Simulation summary

Formula; Symmetry; System; expt.; Functional; Calculated lowest direct band-gap energy E_dir [eV]
AlGa3N4; Cm; -; AlGa3N4 (alloy, P63mc): band gap = 3.95 eV (film, 106 nm, 300 K, spectroscopic ellipsometry); HSE06@PBE; 3.489
ordered In0.25Ga0.5Al0.25P(010) surface; Cm, monoclinic; slab thickness = 7.8 Å; -; HSE06@PBE; 2.611
PbHgTe2 (lead mercury telluride); R3m, rhombohedral; sheet, 2-layer-thick film; -; optB86b-vdW; 0.361
CdHfAs2O8(100) surface; I-4m2, tetragonal; slab thickness = 10.3 Å; -; DFT-PBE; 2.856
YIn2GaN4 (yttrium indium gallium nitride); Cm, monoclinic; (010) surface, slab thickness = 3.6 Å; -; r²SCAN+D3(BJ); 1.770
wurtzite InN; P63mc; (11-20) surface, 7.2 Å film; bulk InN (P63mc): band gap = 0.7 eV (300 K, direct); DFT-PBE; 0.624
A-type Y2O3; P-3m1; -; Y2O3 (Ia-3): band gap = 5.6 eV (approximate); HSE06@PBE; 6.132
GeTe; -; (100) film, ~12 Å thick, outermost Ge replaced by Pb; -; DFT (LDA); 0.458
lonsdaleite (C); P63/mmc; (10-10) surface, 6.5 Å film, hydrogen-capped; bulk C (diamond): smallest direct gap = 7.3 eV (E0' transition); HSEsol; 3.111
zincblende HgTe(110) surface; -; slab thickness = 13.8 Å; bulk HgTe (zincblende, F-43m): band gap = 0.0 eV (298 K, zero-gap, direct); DFT (LDA); 0.331
ordered Bi2Se0.5Te2.5; Pm, monoclinic; sheet, 2-layer-thick film; -; PBE+D3(BJ); 0.579
SiP; C2/m, monoclinic; -; SiP (Cmc21): band gap = 1.71 eV; HSE06@PBE; 1.608
ZrSiO4(110) surface; F-43m, cubic; slab thickness = 8.8 Å; -; DFT-r2SCAN; 1.459
In2GaAs2Sb(11-20) surface; P3m1, trigonal; slab thickness = 8.6 Å; -; DFT-PBEsol; 0.784
2H-SiC(11-20) surface; -; d_slab = 4.6 Å, hydrogen termination; bulk SiC (3C, F-43m): smallest direct gap = 6.0 eV (298 K); PBE0@PBE; 5.441
orthorhombic CsPbBr3; Pnma; (010) surface, 9.1 Å film; -; PBE+D3(BJ); 3.251